When the (001) surface of Ga6Se7 [P21/m] is calculated with r²SCAN+rVV10, the surface energy γ is 0.20 J/m2.
We ran r²SCAN on CuCd24Zn7O32 [Cm] and found that its cell volume per atom is 15.0 A^3/atom.
We ran GGA-PBEsol on hexagonal intermetallic Hf$_{5}$NiSn$_{3}$ [P6$_{3}$/mcm, #193] and found that its density is 12.16 g/cc, its decomposition energy ΔE$_{d}$ (compound minus competing phases) is 23 meV/atom and its D(E$_{F}$) is 0.84 per eV per atom.
When triclinic ScP$_{3}$O$_{9}$ [P$\bar{1}$, #2] is calculated with r²SCAN, the magnetic moment per atom is 0.00 μ_B/atom.
We ran r²SCAN on a (0 0 1) slab of monoclinic Hf$_{2}$S (hafnium sulfide) [C2/m, #12] (remark: on (001), next to Hf) and found that its r2SCAN E$_{act}$ for H$_{2}$O_ads dissociation is 0.34 eV, its E$_{ads}$(dissociated H$_{2}$O, adjacent fragments, r2SCAN) is -2.99 eV and its transition-state (TS) energy for H$_{2}$O splitting at the r2SCAN level is -0.476 eV.
We ran G₀W₀@r²SCAN on tetragonal BaO$_{2}$ [I4/mmm, #139] (start: r²SCAN, carriers: holes) and found that its single-shot GW effective mass of holes in the lightest direction is 1.38 m_0, its one-shot GW effective mass of holes in the heaviest direction is 5.81 m_0, its assured hole density-of-states effective mass (G0W0) is 3.42 m_0, its p-type Fermi surface complexity factor N$_{v}$*K* from G0W0 is 1.6 and its assured hole Fermi-surface complexity factor N$_{v}$*K* at the G₀W₀ level is 1.6.
We ran r²SCAN+rVV10 on Ba3Pd4Bi4 [Immm] and found that its density is 8.74 g/cc, its decomposition energy ΔE$_{d}$ (compound minus competing phases) is 13 meV/atom, its cohesive energy of the solid is 3.92 eV per atom and its D(E$_{F}$) is 0.44 per eV per atom.
When Mg2IrCu3 [R-3m] is calculated with r²SCAN, at 300 K with vibrations, the r2SCAN volume at room temperature including vibrational effects is 14.64 A^3/atom.
When tetragonal Sr$_{20}$Au$_{7}$SbO$_{32}$ [I$\bar{4}$2m, #121] is calculated with r²SCANh (remark: the magnetic order is undecided), the magnetic moment per atom is 0.03 μ_B/atom.
When Zr5As2Te4 [C2/m] is calculated with r²SCAN+rVV10, the density is 6.80 g/cc, the decomposition energy ΔE$_{d}$ (compound minus competing phases) is -7 meV/atom, the cohesive energy of the solid is 5.37 eV per atom and the D(E$_{F}$) is 0.57 per eV per atom.
We ran r²SCAN+rVV10, for its lowest face on tetragonal ThSbSe [P4/nmm, #129] and found that its E$_{surf}$ is 0.76 J/m2 and its workfunction ϕ is 3.44 eV.
When the (101) surface of Ra3GeO5 [I4/mcm] is calculated with r²SCAN (remark: may be polar), the surface energy γ is 1.24 J/m2.
We ran r²SCAN on TmMn6Ge6 [P6/mmm] (remark: 4f moments left out) and found that its maximum on-site magnetic moment is 2.44 μ_B, its spontaneous magnetization is 0.00 T, its abs((N_↑ − N_↓)/(N_↑ + N_↓)) at E$_{F}$ is 0.00 % and its ferromagnetic stabilization energy relative to the lowest competing magnetic order is -20 meV per magnetic atom.
We ran r²SCAN+rVV10 on monoclinic Ag$_{2}$HgSnSe$_{3}$S [Cm, #8] and found that its lowest formation energy of an A$_{B}$ + B$_{A}$ antisite defect pair is 0.11 eV.
We ran r²SCAN on a (10$\bar{1}$1) slab of trigonal CaCu$_{2}$S$_{2}$ (calcium copper sulfide) [P$\bar{3}$m1, #164] and found that its surface energy γ is 0.37 J/m2.
When the (111) surface of Cu4AgZn5 [P4/mmm] is calculated with r²SCAN, the surface energy γ is 1.33 J/m2.
We ran r²SCAN on tetragonal intermetallic Ce$_{2}$NiGa$_{10}$ [I4/mmm, #139] and found that its cell volume per atom is 18.6 A^3/atom.
We ran r²SCAN+rVV10 on Na2AgSn2 [I41/amd] and found that its cell volume per atom is 24.3 A^3/atom.
When the (0001) surface of WS2 [R3m] is calculated with r²SCAN+rVV10, the surface energy γ is 0.19 J/m2.
When cubic Mg$_{6}$MnO$_{8}$ (magnesium manganese oxide) [Fm$\bar{3}$m, #225] is calculated with HSE, the calculated band-gap energy is 4.57 eV.
When α-Sr2VO4 [I4/mmm] is calculated with r²SCAN+U, the magnetic moment per atom is 0.00 μ_B/atom.
We ran r²SCAN, harmonic on hexagonal ZrRuSi (zirconium ruthenium silicide) [P$\bar{6}$2m, #189] and found that its lowest Γ-point optical phonon frequency (r2SCAN, negative if imaginary) is 104 cm^-1, its r2SCAN maximum zone-center phonon frequency without the nonanalytic correction is 385 cm^-1, its r2SCAN frequency of the softest cell-doubling mode (imaginary shown as negative) is -78 cm^-1, its frequency of the most unstable phonon mode from r2SCAN (negative, or 0 if all modes are stable) is -78 cm^-1 and its max. phonon freq. (r2SCAN) is 404 cm^-1.
When monoclinic AgBiW$_{2}$O$_{8}$ (silver bismuth tungsten oxide) [C2/m, #12] is calculated with r²SCAN+rVV10, averaged at 300 K, the direction-averaged hole mass is 4.21 m_0.
When orthorhombic TlBaVO$_{4}$ (thallium barium vanadium oxide) [Pnma, #62] is calculated with r²SCAN+rVV10, the magnetic moment per atom is 0.00 μ_B/atom.
When triclinic Ag$_{16}$Cd$_{8}$PdSi$_{7}$O$_{32}$ [P1, #1] is calculated with r²SCAN, the density is 6.64 g/cc, the decomposition energy ΔE$_{d}$ (compound minus competing phases) is 94 meV/atom and the cohesive energy of the solid is 4.17 eV per atom.
When trigonal intermetallic Fe$_{7}$Ni$_{2}$ [P$\bar{3}$m1, #164] is calculated with r²SCAN, the shear elastic modulus is 88 GPa and the modulus of elasticity in tension is 229 GPa.
When Sc3Hf5N8 [R-3m] is calculated with GGA-PBEsol, the density is 10.49 g/cc, the decomposition energy ΔE$_{d}$ (compound minus competing phases) is -3 meV/atom and the D(E$_{F}$) is 0.24 per eV per atom.
We ran r²SCAN on orthorhombic intermetallic YNiCu [Cmcm, #63] and found that its r²SCAN adsorption energy of H is -0.797 eV and its difference in adsorption energy (H minus CO) at the r2SCAN level is 1.23 eV.
We ran r²SCAN on orthorhombic TaMo$_{3}$B$_{2}$C$_{2}$ [Amm2, #38] and found that its shear elastic modulus is 213 GPa and its modulus of elasticity in tension is 526 GPa.
When triclinic Y$_{2}$Ge$_{3}$ (yttrium germanide) [P$\bar{1}$, #2] is calculated with r²SCAN, the formation energy per atom is -0.80 eV per atom.
We ran r²SCAN+rVV10 on a (0 1 1) slab of monoclinic Cs$_{3}$(SH)S [P2$_{1}$/c, #14] and found that its surface energy γ is 0.20 J/m2.
Experimentally, Ba3Ga3N5 (C2/c) has a volume of 17.38 Å³/atom (293 K, diffraction). When monoclinic Ba$_{3}$Ga$_{3}$N$_{5}$ (barium gallium nitride) [C2/c, #15] is calculated with r²SCAN+rVV10, the cell volume per atom is 17.2 A^3/atom.